Computed values

| crystal | symmetry | system | observed | functional | remark | result |
|---|---|---|---|---|---|---|
| aluminum silicide (Al6Si5) | R-3c | (0001) in-plane biaxial strain of -0.8% | - | HSE06 | - | computed direct band gap 1.335 eV; total energy per atom referenced to zero strain 1.334 meV per atom; average in-plane normal stress (+ tensile, − compressive) -1.402 GPa |
| francium silver copper telluride (FrAgCu2Te2) | C2/m | - | - | r2SCAN+D3(BJ)-ATM | - | effective mass of electrons 0.36 m_e |
| stannic oxide | I-4 | - | SnO2 (rutile (cassiterite), P42/mnm): highest zone-centre phonon = 773 cm⁻¹ (Raman) | r2SCAN | without LO-TO splitting | highest Γ-point phonon frequency 855 cm⁻¹ |
| Ga5AlN2P4 | P3m1 | (11-20) in-plane biaxial strain of -1.6% | - | r2SCAN | - | total energy per atom referenced to zero strain 5.961 meV per atom; average in-plane normal stress (+ tensile, − compressive) -3.618 GPa |
| Mg3Rh4Al | P4/mmm | - | - | PET-OMat-S (machine-learned potential) | - | lowest zone-center optical phonon frequency (negative if imaginary) 83.66 cm⁻¹ |
| yttrium lutetium cobalt carbide (YLu3Co4C4) | I-42m | - | - | r2SCAN | - | net spin moment 0.36 μB/atom |
| cobalt copper chromium sulfide (CoCuCrS4) | P222 | - | - | rVV10 | - | computed VBM–CBM gap 0.00 eV |
| Cs2Ge2O3 | R-3m | fixed Cs2Sn2O3 cell | - | r2SCAN+rVV10 | - | computed direct band gap 0.795 eV |
| Ba2Sr2In3GaAl4 | I4mm | - | - | r2SCAN+D3(BJ)+SOC | doubtful: it includes the strain energy of another functional's geometry | mixing enthalpy with respect to P4mm BaSrGa2Al2 and P4mm BaSrIn2Al2 7.543 meV per atom |
| TiNb2 | Cmcm | - | - | r2SCAN+SOC | - | average DOS within approximately ±0.2 eV of the Fermi level 1.395 states/eV per atom |
| orthorhombic germanium monoselenide | - | - | volume = 22.91 Å³/atom (diffraction) | r2SCAN+rVV10 | - | mean atomic volume 23.7 Å³/atom |
| indium gallium titanium nitride (In2Ga2TiN5) | R3m | fixed In2Ga2AlN5 cell | - | r2SCAN | - | net spin moment 0.08 μB/atom |
| intermetallic Ir4PdAuZn6 | I4/mmm | - | - | PET-MAD-S 1.6 (machine-learned potential) | - | isotropic shear modulus μ (Hill approximation) 68.67 GPa; Hill Young's modulus EH 182.0 GPa; ω_max(Γ) of the simulation cell 230.3 cm⁻¹; Hill-averaged Poisson ratio 0.325; longitudinal sound velocity vl (polycrystalline) 4.263 km s⁻¹; transverse elastic wave velocity in the polycrystal 2.170 km s⁻¹ |
| Sc2C | P63/mmc | - | - | r2SCAN | - | c-axis resistivity–mean free path product 89.38 10⁻¹⁶ Ω m²; total-energy difference E − E_R-3m 46.41 meV per atom |
| zinc indium gallium selenide (Zn3InGaSe6) | R3m | - | - | PBEsol | without LO-TO splitting | highest Γ-point phonon frequency 259 cm⁻¹ |
| lithium gallium fluoride (LiGaF4) | Cmmm | - | - | PBEsol+SOC | - | effective mass of electrons 0.62 m_e |
| GeSi4C5 | Imm2 | - | - | PET-OMAD-S (machine-learned potential) | - | heat of formation -0.14 eV/atom |
| Ga3BN4 | P-43m | - | - | r2SCAN | - | longitudinal sound velocity vl (polycrystalline) 8.553 km s⁻¹; transverse elastic wave velocity in the polycrystal 5.019 km s⁻¹; θD from the mean sound velocity 773.3 K |
| calcium vanadium oxide (Ca2VO3) | C2/m | - | - | PBEsol | - | isotropic shear modulus μ (Hill approximation) 93.13 GPa; Hill Young's modulus EH 229.3 GPa; largest single-site spin moment (m_max) 2.072 μB; Hill-averaged Poisson ratio 0.231; longitudinal sound velocity vl (polycrystalline) 7.960 km s⁻¹; transverse elastic wave velocity in the polycrystal 4.708 km s⁻¹ |
| Mn3Si | Pm-3n | - | - | PBEsol+DMFT | - | largest long-lived d-shell local moment in the paramagnetic state 0.756 μB; largest instantaneous d-shell magnetic moment 2.079 μB; quasiparticle mass renormalisation 1.862 |
| TaMoRu4Pt2 | I4/mmm | - | - | r2SCAN | - | mass per unit volume 15.31 g/cm³; average nearest-neighbour interatomic distance 2.729 Å; unit-cell parameter a 5.521 Å; c-axis length 7.627 Å; average distance from the Mo site to its 12 nearest neighbors 2.739 Å |
| ordered Hg0.25Zn0.75S | Cm | at 0.5 GPa | - | r2SCANh | - | computed VBM–CBM gap 2.24 eV |
| AsPO2F2 | P1 | - | - | DD-RSH-CAM | - | computed VBM–CBM gap 6.30 eV |
| Cu3CdZn2S6 | P3m1 | - | - | r2SCAN | - | computed VBM–CBM gap 0.00 eV |
| MgSnP2O8 | C2/m | - | - | r2SCAN | - | distance from magnesium to the closest atom in its first coordination shell 1.962 Å; maximum distance from Mg to its first-shell neighbors 2.211 Å |
| vanadium hafnium tantalum carbide (VHfTaC3) | Imm2 | - | - | r2SCAN | - | heat of formation -0.76 eV/atom |
| intermetallic Be5Pt | F-43m | - | - | r2SCAN | - | lowest zone-center optical phonon frequency (negative if imaginary) 284.2 cm⁻¹; lattice thermal conductivity at 300 K, averaged over x, y and z 19.70 W m⁻¹ K⁻¹; isotropic average of the lattice thermal conductivity tensor at 300 K in the absence of isotopic disorder 19.94 W m⁻¹ K⁻¹ |
| Cu2HgSnS2Se2 | Fmm2 | - | - | r2SCAN | - | unit-cell parameter a 8.082 Å; unit cell dimension b 8.092 Å; c-axis length 11.23 Å; mass per unit volume 6.044 g/cm³; average nearest-neighbour interatomic distance 2.390 Å; mean Se–neighbor distance (4 nearest neighbors) 2.522 Å |
| Ca2LaTaSe6 | R-3 | - | - | PET-OMat-S (machine-learned potential) | - | C44 31.19 GPa; Hill-averaged Poisson ratio 0.281; longitudinal sound velocity vl (polycrystalline) 4.121 km s⁻¹; transverse elastic wave velocity in the polycrystal 2.276 km s⁻¹; θD from the mean sound velocity 245.2 K |
| rubidium sodium magnesium fluoride (Rb2NaMgF6) | Fm-3m | - | - | PET-MAD-S 1.6 (machine-learned potential) | - | longitudinal sound velocity vl (polycrystalline) 4.237 km s⁻¹; transverse elastic wave velocity in the polycrystal 2.208 km s⁻¹; θD from the mean sound velocity 297.6 K |
| Cd3Zn3S4Te2 | P3m1 | - | - | HSE06 | - | computed direct band gap 1.309 eV; mh* (harmonic average over directions) 0.320 m_e |
| CsGaSbH | P3m1 | - | - | PBEsol | - | effective mass of electrons 0.06 m_e |